Crystal	Symmetry	Method	Theoretical least direct gap [eV]	lab value
silver antimony sulfide	C2/c	HSE06 hybrid DFT	1.14	AgSbS2 (miargyrite, monoclinic, Cc): band gap 1.72 eV (powder, diffuse reflectance spectroscopy)